DFT results

| compound | space group | method | remark | formation energy per atom [eV per atom] | measured |
|---|---|---|---|---|---|
| PdCo2SiO4 | Fmm2, no. 42 | r2SCAN+rVV10 | doubtful: it includes the strain energy of another functional's geometry | -1.51 | - |
| Zn3BeHg2Mg2S8 | Pm, no. 6 | optB88-vdW | doubtful: it includes the strain energy of another functional's geometry | -0.92 | - |
| CaSnTe2 | P4/mmm | RPA@r2SCAN | - | -1.05 | - |
| C3H5Cl5NNb | Pna21 | rVV10 | - | -0.70 | - |
| InRhRuTi | F-43m, no. 216 | MS1 | - | -0.67 | - |
| Tl2RuCl2Br4 | C2/m | N12 | doubtful: it includes the strain energy of another functional's geometry | -0.59 | - |
| Pb4Zr3O10 | I4/mmm | DFT-PBEsol | - | -2.32 | - |
| NbScLu2O7 | Cm, no. 8 | DFT-r2SCAN | - | -3.57 | - |
| PbTi5Si2 | I4/mcm, no. 140 | DFT-PBEsol | - | -0.57 | - |
| GaCoOsZr | F-43m, no. 216 | DFT-HSE06 | doubtful: it includes the strain energy of another functional's geometry | -0.41 | - |
| Mn2RuGa | P4/mmm | WC | not the ground state | -0.02 | - |
| SnIn2Au4Ca | R-3m, no. 166 | DFT-HSE06 | - | -0.31 | - |
| IrFe5 | Cmmm, no. 65 | MACE-MPA-0 (machine-learned potential) | - | -0.02 | - |
| HgBeGe2P4 | Ama2, no. 40 | PET-MAD-S 1.6 (machine-learned potential) | - | -0.12 | - |
| Sn3In3Cu4Sb2 | R3m, no. 160 | DFT-HSE06 | - | 0.01 | - |
| SnCaN2 | P4/nmm, no. 129 | SCAN | doubtful: it includes the strain energy of another functional's geometry | -0.37 | - |
| Cr2TaB4 | Immm, no. 71 | MACE-MPA-0 (machine-learned potential) | - | -0.57 | - |
| Sc5AgS8 | F-43m | DFT-HSE06 | - | -1.91 | - |
| RhIrFe2Hf4 | P4/mmm, no. 123 | PET-OMat-S (machine-learned potential) | - | -0.62 | - |
| In6S2OSe6 | Imm2, no. 44 | SevenNet-0 (machine-learned potential) | - | -0.58 | - |
| ScAl2BN4 | P2/m | RPA@r2SCAN | - | -0.82 | - |
| NiPt2Hf | I4/mmm, no. 139 | rev-vdW-DF2 | - | -0.90 | - |
| Au5VAs | P4/mmm, no. 123 | PET-OMat-S (machine-learned potential) | not the ground state | 0.11 | - |
| NiHf | R-3m | DFT-HSE06 | doubtful: it includes the strain energy of another functional's geometry | -0.12 | NiHf (Cmcm): formation enthalpy = -96.7 kJ/mol (by direct synthesis calorimetry) |
| Sn2Au3Ag3 | R3m, no. 160 | DFT-PBEsol | - | -0.07 | - |
| Ag2AsPO6 | C2/m | MS0 | doubtful: it includes the strain energy of another functional's geometry | -1.26 | - |
| Cu3Hg4Pt | Pmmm, no. 47 | vdW-DF-cx | doubtful: it includes the strain energy of another functional's geometry | -0.11 | - |
| Nb3FeCu | Fmmm | PET-OMat-S (machine-learned potential) | - | 0.15 | - |
| V2PdTe6 | C2/m, no. 12 | rev-vdW-DF2 | - | -0.32 | - |
| Ga4Ni2LuDy | Amm2, no. 38 | MACE-MPA-0 (machine-learned potential) | not the ground state | -0.66 | - |
| Co2Ag | I4/mcm | DFT-HSE06 | doubtful: it includes the strain energy of another functional's geometry | 0.65 | - |
| TaW3S2Se4Te2 | P3m1, no. 156 | rev-vdW-DF2 | - | -0.55 | - |